TiSiO4 in Cmmm / B3LYP / theoretical bandgap energy 2.99 eV
GaAl2Sb3 in P3m1 / PET-OMat-S (machine-learned potential) / atomic volume 30.2 A^3/atom
GeSiO4 in No. 4 / HSE06@PBE / theoretical bandgap energy 6.04 eV
2H-WSe2, -1% (0001) biaxial strain / PBE+D3(BJ) / strain perpendicular to the (0001) plane 0.392 %
Pb2YNbO6 in Fm-3m / SCAN (remark: doubtful) / direction-averaged hole mass mh (harmonic mean) 1.712 m_e
LaIrSi3 in No. 107, -3% (001) biaxial strain / r²SCAN / atomic volume 17.4 A^3/atom; vs lab value: unstrained LaIrSi3 (I4mm): volume 17.99 Å³/atom (diffraction)
ScInS2Te in No. 44 / GGA-PBE / theoretical minimum direct band gap 1.662 eV
Hf4Cr3N7 in No. 12 / HSE03 / theoretical bandgap energy 0.00 eV
YFe4Al8 in No. 139 / GGA-PBEsol / atomic volume 14.2 A^3/atom
Au2AlPbO4 in No. 187, +3% (0001) biaxial strain / GGA-PBE / strain perpendicular to the (0001) plane -1.682 %
Hf2N2Se in No. 164, cell parameters taken from Hf2N2S / GGA-PBEsol / direction-averaged hole mass mh (harmonic mean) 0.376 m_e / arithmetic mean of the Voigt and Reuss shear moduli 102.0 GPa / Hill Young's modulus EH 263.8 GPa / second-order elastic constant C11 340.4 GPa / second-order elastic constant C12 186.1 GPa
MgZnAsCl, 2D sheet, ε_biax = -0.5% in plane / HSE / theoretical minimum direct band gap 1.984 eV
Li4TiO4 in No. 63, uniaxial strain ε = -0.5% along [001] / GGA-PBE (remark: doubtful) / direction-averaged hole mass mh (harmonic mean) 2.410 m_e
Ga2BAl3N6 in No. 157, -1% (0001) biaxial strain / PET-OMAD-S (machine-learned potential) / atomic volume 9.7 A^3/atom
CoSi2 in No. 191 / WC (remark: doubtful: it includes the strain energy of another functional's geometry) / relative total energy (Cmce phase taken as zero) 796.8 meV/atom
MgPt in No. 166 / r²SCAN / atomic volume 16.0 A^3/atom